DFT results

Compound  Space group  Case  Method  Remark  Result  expt.
Ti3Sn  Pm-3m  under biaxial strain of +2.4% in the (110) plane, other dimensions fixed  rev-vdW-DF2  -  calculated Eg 0.00 eV  -
1T-zirconium diselenide  P-3m1  under 0.5 GPa pressure  HISS  -  calculated Eg 1.16 eV  ZrSe2 (P-3m1) at ambient pressure: band gap 1.12 eV (single crystal, optical absorption)
Nb3W3Mo2  Cmm2  -  r²SCAN  -  maximum first-shell Nb–neighbour separation r_max 3.334 angstrom  -
BaMn3O6  C2/m  -  r²SCAN  -  net spin moment 1.10 Bohr magnetons per atom  -
InGaPSb  P222_1  +2% (001) biaxial strain  SG4  -  mean atomic volume 27.2 Å^3/atom  -
Ga5Al2N7  Imm2  Imm2 order with 48% unlike pairs  PET-OMAD-S (machine-learned potential)  -  mean atomic volume 11.1 Å^3/atom  -
YNi4Cd  F-43m  under biaxial strain of +1% in the (001) plane, other dimensions fixed  r²SCAN  -  mean NN distance 2.600 angstrom; shortest bond length from Y to its first coordination sphere 2.900 angstrom; maximum first-shell Y–neighbour separation r_max 3.039 angstrom  -
Ni2AgCu5  Pmm2  -3% [100] uniaxial strain  r²SCAN  -  length of lattice vector a 2.521 angstrom; unit-cell edge length b 3.577 angstrom; lattice parameter c 10.45 angstrom; calculated density 9.566 g cm⁻³; mean NN distance 2.483 angstrom; shortest bond length from Ag to its first coordination sphere 2.521 angstrom  -
MoCr2Ge  Ama2  under 6 GPa pressure  r²SCAN  -  length of lattice vector a 4.624 angstrom; unit-cell edge length b 6.608 angstrom; lattice parameter c 6.620 angstrom; calculated density 8.952 g cm⁻³; mean NN distance 2.376 angstrom; shortest bond length from Cr to its first coordination sphere 2.312 angstrom  -
Na2FeC5N6H4O3  Pnnm  -1% (001) biaxial strain  PET-MAD-S 1.6 (machine-learned potential)  -  mean atomic volume 13.0 Å^3/atom  unstrained Na2FeC5N6H4O3 (Pnnm): volume 13.42 Å³/atom (11 K, diffraction)
Li2CdSiS2Se2  C2  -  DD-PBE0  -  calculated Eg^dir 3.751 eV  -
Cu2ZnSiSSe3  Cm  -  HSE06  -  calculated Eg 1.81 eV  -
C14H18Ag2Cl4N2  C2/m  under biaxial strain of +3% in the (001) plane, other dimensions fixed  HSE06+D3  -  calculated Eg 1.73 eV  -
HgCd2S2Se  R3m  -  PET-OMAD-S+D3(BJ) (machine-learned potential)  -  bulk modulus B0 62 GPa  -
Nb3Co2Cu  P4/mmm  -  MACE-MPA-0 (machine-learned potential)  -  C44 69.39 GPa; Poisson's ratio from the Hill-averaged bulk and shear moduli 0.374; longitudinal wave speed cL in a polycrystal 5.051 km/s; S-wave velocity of the polycrystalline material 2.267 km/s; elastic-constant Debye temperature TD 311.7 K  -
ZrW3CrN5  R3m  -  MACE-MPA-0 (machine-learned potential)  -  softest optical mode frequency at q = 0 (negative if unstable) -78.27 cm-1  -
Li2CaAg2As2  R-3m  +1.5% [0001] uniaxial strain  mBEEF  -  D(E) averaged from about 0.2 eV below to about 0.2 eV above EF 0.095 states/eV per atom; strain energy per atom 1.192 meV per atom; uniaxial tensile stress (negative in compression) 1.320 GPa  -
MnZnCr3AlSe8  R3m  -  r²SCAN  -  maximum local spin moment 4.318 μB  -
V3Cr2C2N3  R3m  -  r²SCAN  doubtful: it includes the strain energy of another functional's geometry  enthalpy of formation -0.74 eV/atom  -
LaTaN2O  Fmmm  +1.5% (100) biaxial strain  HSE06  -  mean atomic volume 13.3 Å^3/atom  -
L12 VPd3  -  -0.5% (001) biaxial strain  PBEsol+SOC  -  D(E) averaged from about 0.2 eV below to about 0.2 eV above EF 1.198 states/eV per atom; maximum local spin moment 1.336 μB; maximum absolute m_orb over all atomic sites 0.025 μB  -
ScSiS3  R-3  with the lattice vectors of ScSiSe3  HSE06+D3  -  mean NN distance 2.267 angstrom; average distance from the S site to its first coordination shell 2.165 angstrom  -
Mg3Cu4Al  I4/mmm  -  PBEsol  -  bulk modulus B0 87 GPa  -
Rh5Pd4  I4/mmm  -  N12  -  calculated Eg 0.00 eV  -
Ag8Sn  I4/mmm  -  r²SCAN  -  calculated density 10.10 g cm⁻³; mean NN distance 2.893 angstrom; length of lattice vector a 8.806 angstrom; lattice parameter c 4.165 angstrom; mean distance d_avg of the 12 nearest atoms from the Sn site 2.965 angstrom  -
BaCa2NP  P4/mmm  under 6 GPa pressure  r²SCAN  doubtful  lattice parameter c 5.156 angstrom  -
GdInS2  R-3m  -  r²SCAN  -  mean atomic volume 26.3 Å^3/atom  -
TlGaSSe  P63mc  -  r²SCAN+D3(BJ)  -  enthalpy of formation -0.44 eV/atom  -
CaPd3B  Pm-3m  -  PBEsol  -  mean atomic volume 15.2 Å^3/atom  -
Cu3N  Pm-3m  +5.4% shear strain between [001] and [110]  SevenNet-0 (machine-learned potential)  -  strain energy per atom 2.333 meV per atom; shear stress component 1.000 GPa  -
Mo4ReS9Te  Cm  -  r²SCAN+D3(BJ)  -  D(E) averaged from about 0.4 eV below to about 0.4 eV above EF 0.428 states/eV per atom; spin polarisation in the vicinity of the Fermi level 9.26 %; maximum local spin moment 0.571 μB  -
C5H5Cl3Ti  P2_1/m  under 2 GPa pressure  LDA  doubtful  hole conductivity effective mass (directional harmonic mean) 3.721 m_e  -